Simulation summary

Crystal; Symmetry; System; experiment; Functional; Remark; Result
Cd3ZnS4; P-42m; under -0.5% of biaxial strain in the (001) plane; -; PBE0; -; "computed largest spacing between adjacent energy levels near the Fermi level 3.063 eV; computed occupied-unoccupied gap 3.063 eV"
monoclinic K6BiSbS8; Cm, no. 8; -; -; HSE06@PBE; doubtful; computed largest spacing between adjacent energy levels near the Fermi level 2.249 eV
Cu2InScO4; P2/m; Cd substituting for In, 1 in 4; -; DFT-PBEsol; -; "computed largest spacing between adjacent energy levels near the Fermi level 1.663 eV; computed occupied-unoccupied gap 0.000 eV"
tetragonal ZrSi5N8; I-4, no. 82; -; -; DFT-HSE06; -; "computed largest spacing between adjacent energy levels near the Fermi level 4.596 eV; computed occupied-unoccupied gap 4.596 eV"
Sc3InN4; Pmmm; C substituting for N (site 3 of 5), 1 in 16; -; DFT-HSE06; -; "computed largest spacing between adjacent energy levels near the Fermi level 0.549 eV; computed occupied-unoccupied gap 0.000 eV"
monoclinic ordered Si0.5Ge0.5; C2/m, no. 12; point defect Sb_{Ge} (site 3 of 3), dopant: Sb, 5.56%; Si0.5Ge0.5 (alloy, amorphous): optical gap = 1.45 eV (film, hydrogenated a-Si,Ge:H, about 50 at.% Ge, glow discharge, Tauc plot); DFT-r2SCAN; -; "computed largest spacing between adjacent energy levels near the Fermi level 0.652 eV; computed occupied-unoccupied gap 0.000 eV"
monoclinic HfO2; -; neutral point defect V_{O} (4-fold site), supercell of 24 atoms; undoped HfO2 (P21/c): band gap = 5.9 eV; AM05; -; "computed largest spacing between adjacent energy levels near the Fermi level 2.157 eV; computed occupied-unoccupied gap 1.341 eV"
β-RuP4; P-1; Si substituting for P (site 5 of 6), 8.33% Si; undoped RuP4 (h, triclinic, P-1): band gap = 0.64 eV (powder, 400 to 550 K, thermal gap, twice the resistivity activation energy, resistivity vs temperature); DFT-r2SCAN; -; "computed largest spacing between adjacent energy levels near the Fermi level 1.073 eV; computed occupied-unoccupied gap 0.000 eV"